First-principles data

According to GW (G₀W₀@PBE), YLaS$_{3}$ [P3m1] (+0.5% uniaxial strain along [11-20]) has a computed minimum direct energy gap of 3.084 eV. When unstrained YLaS3 (P21/m) is measured, the band gap is 2.0 eV (at an unstated temperature).

According to GGA-PBEsol, AlGaCu$_{2}$S$_{4}$ [I$\bar{4}$] has a computed energy band gap of 1.26 eV.

According to GGA-PBE, PtMnF$_{6}$ [R$\bar{3}$] (remark: not the ground state) has a magnetic moment per atom of 0.62 μB per atom.

At the LDA level, BaCaHf2O6 [Fm-3m] shows a m$_{e}$* of 0.46 m_0.

According to rigid-ion Morse (force field), Mn2ZrTiO6 [R3] (+1% uniaxial strain along [1-100]) has a volume per atom of 12.0 Å³ per atom.

At the PET-OMat-S (machine-learned potential) level, M'-LuTaO4 [P2/c] (+1% biaxial strain in the (001) plane) (remark: doubtful: this method may have relaxed the cell to another structure than the given one) shows a volume per atom of 12.7 Å³ per atom. Measurements on unstrained LuTaO4 (P2/c) find a volume of 11.92 Å³/atom (diffraction).

According to PET-MAD-S 1.6 (machine-learned potential), AlAg$_{2}$YH$_{8}$ [I$\bar{4}$] has a formation enthalpy of -0.03 eV atom⁻¹.

At the GGA-PBEsol level, LiO$_{4}$I [I4$_{1}$/a] shows a density of 4.556 g cm⁻³, an average nearest-neighbor distance of 1.858 Å, an a-axis lattice constant of 4.917 Å, a c-axis lattice parameter of 11.93 Å and an average of the 8 shortest interatomic distances from the Li site of 2.371 Å.

According to GGA-PBE, InCr$_{2}$La$_{2}$ [Pbam] has an a-axis lattice constant of 7.208 Å, a unit-cell parameter b of 7.268 Å and a c-axis lattice parameter of 4.818 Å.

According to GGA-PBEsol, Au$_{2}$ClBr [Amm2] has a density of 10.15 g cm⁻³, an average nearest-neighbor distance of 2.745 Å, an a-axis lattice constant of 3.560 Å, a unit-cell parameter b of 4.019 Å, a c-axis lattice parameter of 11.64 Å and an average distance from the Au site to the atoms in its nearest-neighbour shell of 2.824 Å.

According to HSE, grattarolaite (Fe3PO7) [R3m] (remark: not the ground state) has a maximum site-projected spin moment of 3.957 Bohr magnetons. When Fe3PO7 (R3m) is measured, the ordered moment is 4.14 μB (for Fe, at 4.5 K, by neutron diffraction, on a powder).

According to GGA-PBE, SnPbCs$_{2}$I$_{6}$ [P4/m] (-2.4% biaxial strain in the (001) plane) has a computed minimum direct energy gap of 0.563 eV. Experimentally, SnPbCs2I6 (alloy, Pnma) has a band gap of 1.35 eV (film, optical absorption onset).

According to GGA-PBE, IrPtGeSi [Pmn2$_{1}$] (-2% uniaxial strain along [010]) has an electronic density of states near the Fermi level (within about 0.2 eV) of 0.145 states/eV per atom, an E$_{strain}$ of 5.661 meV per atom and an applied uniaxial stress (σ > 0 for tension) of -5.934 GPa.

At the GGA-PBEsol level, PbGeHf$_{2}$O$_{6}$ [P4/mmm] shows an a-axis lattice constant of 4.091 Å, a c-axis lattice parameter of 8.180 Å, a density of 8.888 g cm⁻³ and an average nearest-neighbor distance of 2.206 Å.

At the LDA level, HfZrS4 [P2/m] (+6.75% shear strain between [010] and [100]) shows a computed minimum direct energy gap of 0.780 eV.

According to PBE+D3(BJ), Sn2SSe3 [P3m1] has an arithmetic mean of the Voigt and Reuss shear moduli of 20.40 GPa, a Young's modulus E in the Hill approximation of 51.10 GPa, a C11 of 107.6 GPa, a C12 of 29.54 GPa and a C13 of 16.51 GPa.

At the MACE-MPA-0 (machine-learned potential) level, InS [Fm-3m] (on the lattice of InSe) shows a B$_{0}$ of 41 GPa.

According to r²SCAN, Mo$_{2}$W$_{5}$ [Fmmm] (+3.6% uniaxial strain along [010], other dimensions held) (remark: doubtful) has an E$_{strain}$ of 29.81 meV per atom.

According to GGA-PBEsol, SnPbO$_{3}$ [P4mm] (at 4 GPa) has a ΔH relative to Pm$\bar{3}$m of -15.41 meV per atom.

At the r²SCAN level, In$_{2}$Sc$_{5}$N$_{7}$ [C2/m] (C2/m order with 38% unlike pairs) shows a lowest ω$_{opt}$(Γ) (< 0 if imaginary) of 116.1 cm^-1.

According to HSE03, ScKF$_{4}$ [I$\bar{4}$m2] has a computed energy band gap of 8.05 eV.

According to GGA-PBE, Ni$_{2}$Lu$_{3}$Ge$_{3}$ [Cmcm] has an a-axis lattice constant of 4.150 Å, a unit-cell parameter b of 10.08 Å and a c-axis lattice parameter of 13.82 Å.

At the rSCAN level, Al$_{3}$AsSb$_{2}$ [I$\bar{4}$m2] shows a m$_{e}$* of 0.18 m_0.

At the r²SCAN level, Ba2LaCu2TlO7 [Pmm2] shows an a-axis lattice constant of 3.905 Å, a unit-cell parameter b of 12.64 Å, a c-axis lattice parameter of 3.934 Å, a density of 7.327 g cm⁻³, an average nearest-neighbor distance of 2.172 Å and a smallest first-neighbour distance of barium of 2.620 Å.